Computed values

Q: What does evGW0 give for rhombohedral CsIO3 (space group R3m) (r²SCAN-relaxed geometry)?
A: The calculated minimum direct band gap is 5.77 eV.
In experiments on it, the band gap is 4.2 eV (powder).

Q: What does HSE06+D3 give for Y2C electride (space group R-3m)?
A: The a-axis lattice constant is 3.565 Å and the unit-cell parameter c is 17.991 Å.
In the lab, it shows a = 3.616, c = 17.965 Å.

Task: estimate the revPBE+D3 result for tremolite (Ca2Mg5Si8O22(OH)2).
Answer: calculated minimum direct band gap 5.19 eV

Task: estimate the vdW-DF3-opt2 result for ThMn12-type TiBe12.
Answer: V/N 8.4 Å³/atom